Simulation summary

Formula  Symmetry  System  Method  Remark  Result  experiment
Nb2SiC  P6_3/mmc  -  LDA  doubtful: it includes the strain energy of another functional's geometry  formation energy -0.7 eV per atom  -
UNaN4  R-3m  -  HSE06  -  calculated band gap 0.0 eV  -
Ge4Sb2S7  R-3m  -3% uniaxial strain along [1-100]  r2SCAN+rVV10  -  energy relative to the unstrained cell 6.074 meV/atom; uniaxial stress, positive in tension -2.971 GPa  -
MoHf6Si  Pm-3  -  r2SCAN+rVV10  -  calculated band gap 0.0 eV  -
BeCd5S3Te3  Cm  -  LAK  -  electron effective mass 0.17 electron masses  -
BP  P6_3/mmc  -0.75% biaxial strain in the (0001) plane  r2SCAN  -  electron effective mass 0.43 electron masses  unstrained BP (zincblende, F-43m): electron mass 0.67 m_e (300 K)
La4PdAg3  Pmm2  -1.5% biaxial strain in the (001) plane  r2SCAN  -  density of states within about 0.2 eV of the Fermi level 0.870 states/eV per atom; energy relative to the unstrained cell 1.407 meV/atom; mean in-plane stress, positive in tension -0.572 GPa  -
Ga4B3As7  R3m  +2% biaxial strain in the (0001) plane, other dimensions held  PBEsol  -  energy relative to the unstrained cell 9.166 meV/atom; mean in-plane stress, positive in tension 3.782 GPa  -
Cd3MgSeTe3  P3m1  -  PBEsol  -  formation energy -0.5 eV per atom  -
CuAgCs2Br6  I4/mmm  +1% biaxial strain in the (001) plane  PBEsol  -  volume 31 Å³ per atom  -
Gd2S3-type Y2O3  -  -2% uniaxial strain along [010]  PET-OMat-S (machine-learned potential)  -  energy relative to the unstrained cell 4.780 meV/atom; uniaxial stress, positive in tension -5.904 GPa  -
CdS  P63mc  -  PBE0  -  calculated smallest direct gap 2.933 eV  CdS (F-43m): band gap 2.5 eV
Sn3Gd  P4/mmm  -0.5% uniaxial strain along [110]  HSE06  -  density of states within about 0.4 eV of the Fermi level 0.408 states/eV per atom; largest spin moment on one atom 7.192 μB  -
CuAgB2Se4  I-4  -  BEEF-vdW  -  formation energy 0.0 eV per atom  -
CB4Cl6O  R3m  -  r2SCAN+D3(BJ)  -  volume 21 Å³ per atom  volume 22.69 Å³/atom (292 K, diffraction)
Li2K2SeTe  P4mm  -  PBEsol  -  electron effective mass 0.26 electron masses  -
Sr5Bi2OSe  P4/mmm  -  PBEsol  -  volume 31 Å³ per atom  -
Ga3SbSe2Te4  Pm  -  r2SCAN+D3(BJ)  -  volume 28 Å³ per atom  -
Co8BC3  C2/m  no spin  HSE06  -  density of states within about 0.4 eV of the Fermi level 0.539 states/eV per atom  -
gamma-WO3  -  +1% biaxial strain in the (010) plane  HSE06  -  calculated band gap 2.6 eV  unstrained WO3 (P21/c): band gap 2.7 eV
PdCu2Al3  P4/mmm  +1.6% biaxial strain in the (001) plane, other dimensions held  LDA  -  density of states within about 0.2 eV of the Fermi level 0.260 states/eV per atom  -
C8H20AuF6N4P  C2/m  -  rVV10  doubtful  hole mass (harmonic mean over directions) 3.596 m_e  -
ZnCdCs4Ge2  C2/m  -1.5% biaxial strain in the (001) plane  PBEsol  -  calculated band gap 0.3 eV  -
CuYGeS3  P2_1/m  -  HSE06  -  mean distance from the Ge site to its 3 nearest neighbours 2.452 Å  -
GaS  R-3m  +2.4% uniaxial strain along [11-20], other dimensions held  rev-vdW-DF2  -  electron effective mass 0.17 electron masses  -
ZnRuLa  P-62m  -  r2SCAN  -  density of states within about 0.2 eV of the Fermi level 0.567 states/eV per atom  -
ZnSiSe  P3m1  at 1 GPa  PBEsol  -  volume 18 Å³ per atom  -
AlIr6Zn5  Immm  -  PET-OMat-S (machine-learned potential)  without LO-TO splitting  highest zone-center phonon 315 cm⁻¹  -
Pt5IrWTa  Amm2  -  PET-OMat-S (machine-learned potential)  -  shear modulus (Hill average) 103.7 GPa; Young's modulus (Hill average) 275.8 GPa; Poisson's ratio (Hill average) 0.329; longitudinal speed of sound in a polycrystal 4.469 km/s; transverse speed of sound in a polycrystal 2.254 km/s; elastic Debye temperature 301.3 K  -
Sc4Bi2SeS  I-4m2  on the lattice of In4Bi2SeS  OFR2  -  density of states within about 0.2 eV of the Fermi level 0.683 states/eV per atom  -
ordered Hf0.5Ti0.5O2  Cmmm  -  r2SCAN  -  elastic Debye temperature 598.2 K  -
Pb5HgSe6  C2/m  +1.5% biaxial strain in the (001) plane  PBEsol  -  energy relative to the unstrained cell 2.340 meV/atom; mean in-plane stress, positive in tension 0.916 GPa  -